DFT results

1. CaS3 in Aea2, -0.75% biaxial strain in the (001) plane: r²SCAN (remark: without LO-TO splitting) highest-frequency Γ mode without LO–TO splitting 494 1/cm
2. Zr2CrFe3 in R-3m: SOGGA (remark: not the ground state) ΔH_f -0.23 eV atom⁻¹
3. Ru₄VZr₃ in Im-3m: SevenNet-0 (machine-learned potential) ΔH_f -0.47 eV atom⁻¹
4. Nowotny–Juza ZnLiP: PBEsol ρ_calc 3.756 g/cm^3, mean nearest-neighbor separation 2.457 Å, a-axis lattice constant 5.674 Å, average of the 8 shortest interatomic distances from the P site 2.457 Å [experiment: a = 5.76 Å]
5. SnAg₂Ni₂Sb in P4mm, fixed Ag₂Au₂SnSb cell: MACE-MPA-0 (machine-learned potential) lowest optical-branch frequency at the BZ center (negative for an imaginary mode) -55.33 1/cm
6. BaCaTe2 in R-3m: HSE06 calculated minimum direct band gap 2.975 eV
7. γ-Si3N4 in Fd-3m, +2% biaxial strain in the (111) plane: non-SCC DFTB (tight binding) cell volume per atom 9.6 Å^3/atom [experiment: unstrained Si3N4 (P63/m): volume = 10.42 Å³/atom (diffraction)]
8. MnInO₃ in P6₃/mmc, 3 GPa: SevenNet-l3i5 (machine-learned potential) cell volume per atom 11.9 Å^3/atom
9. Cd₂Zn₃S₂Te₃ in Cm: PBE0-1/3 highest zone-center phonon frequency of the computed cell 299.2 1/cm
10. Rh₆Lu₂YCa₃ in Cmmm: PBEsol lowest optical-branch frequency at the BZ center (negative for an imaginary mode) 79.55 1/cm
11. InYSc₆O₁₂ in R-3: HSEsol (remark: without LO-TO splitting) highest-frequency Γ mode without LO–TO splitting 682 1/cm
12. MoTi₃C₂As₂ in P3m1: PBEsol (remark: doubtful) phonon-limited basal-plane resistivity at room temperature 37.13 micro-ohm cm, phonon-limited resistivity along the c axis at room temperature 33.55 micro-ohm cm, e-ph coupling constant 0.134, electronic mean free path at room temperature 12.45 nm
13. Zn3CdS2Se2 in Cm: HSE06 ΔH_f -0.87 eV atom⁻¹
14. TaYAs in I4/mmm, +0.75% (001) biaxial strain: r²SCAN mean density of states in a window of roughly ±0.2 eV centred on E_F 0.570 states/eV per atom, strain-induced change in total energy 1.986 meV atom⁻¹, mean biaxial stress (tension positive) 2.017 GPa
15. PbSr₃O₄ in Pm-3m: HSE06 calculated minimum direct band gap 2.171 eV, hole effective mass m_h* harmonically averaged over directions 0.175 m_e
16. VGaO₄ in F-43m, fixed AlVO₄ cell: HSE06 calculated energy band gap 5.57 eV
17. Ag₄Sr₃BaSb₄ in C2/m: HSE06 (remark: doubtful) effective mass of electrons 0.26 m_e
18. GaVZr in I4/mmm: r2SCAN+SOC cell volume per atom 17.2 Å^3/atom
19. PbCd₂SiPAs₃ in P1: SevenNet-0 (machine-learned potential) K_0 45 GPa
20. Ba2FeSbO6 in Fm-3m: PBEsol (remark: not the ground state) lowest optical-branch frequency at the BZ center (negative for an imaginary mode) 121.2 1/cm
21. GaAlIn₂Se₆ in P1, 4 GPa: HSE06 calculated energy band gap 1.98 eV
22. Cu₂Ag₂LaMg in P-3m1: r²SCAN cell volume per atom 19.8 Å^3/atom
23. WRuCoNi in Pmmm, +3% biaxial strain in the (001) plane, other dimensions held: HSE06 calculated energy band gap 0.00 eV
24. WO3 in Pm-3m, +2.25% shear strain between [001] and [110]: r²SCAN lowest optical-branch frequency at the BZ center (negative for an imaginary mode) -308.2 1/cm